Within DFT-PBEsol, the tin(IV) oxide (010) surface (Pbca) (t_film = 9.7 Å) is found to have a CBM depth below vacuum of 6.46 eV. In the lab, SnO2 (rutile, P42/mnm) shows an electron affinity of 4.5 eV (approximate, from conduction band minimum versus vacuum).
The (110) surface of zinc-blende CdS (F-43m) (8.4 Å film) was studied in DFT-PBE, where its CBM depth below vacuum equals 4.35 eV. Experimentally, CdS (P63mc) has an electron affinity of 4.8 eV (single crystal, photoemission).
Within PBE+rVV10L, an ultrathin sheet of ordered In0.5Ga0.5Se (Cm) (2L) is found to have a CBM depth below vacuum of 4.41 eV.
the AsClMg2 (11-20) surface (R3m) (t_film = 4.4 Å) was studied in DFT-HSE06, where its CBM depth below vacuum equals 3.42 eV.
Within DFT-r2SCAN, an ultrathin sheet of 3R-moly disulfide (1L) is found to have a CBM depth below vacuum of 4.21 eV. When MoS2 (P63/mmc) is measured, the electron affinity is 4 eV.
the ordered Sn0.5Ge0.25Si0.25 (11-20) surface (P3m1) (H-terminated 6.3 Å slab) was studied in DFT-PBEsol, where its CBM depth below vacuum equals 3.40 eV.
the AlN3Sc2 (001) surface (I4/mmm) (t_film = 19.6 Å) was studied in r2SCAN+rVV10, where its CBM depth below vacuum equals 2.72 eV.
the AlGaInP3 (010) surface (Imm2) (t_film = 4.0 Å) was studied in HSE06@PBE, where its CBM depth below vacuum equals 3.45 eV.
Within DFT-PBE, the zinc-blende ZnTe (110) surface (t_film = 6.4 Å) is found to have a CBM depth below vacuum of 3.57 eV. Experiment gives ZnTe (F-43m) an electron affinity of 3.5 eV (approximate value).
Within DFT-PBE, the Cs2FI (11-20) surface (R-3m) (t_film = 4.8 Å) is found to have a CBM depth below vacuum of 1.54 eV.
Within HSE06@PBE, an ultrathin sheet of ordered Sb2Se1.5Te1.5 (Cm) (2L) (remark: doubtful) is found to have a CBM depth below vacuum of 4.56 eV.
Within HSE06@PBE, the beta-gallium mononitride (110) surface (t_film = 11.1 Å) is found to have a CBM depth below vacuum of 3.84 eV. Measurements on GaN (P63mc) find an electron affinity of 4.1 eV.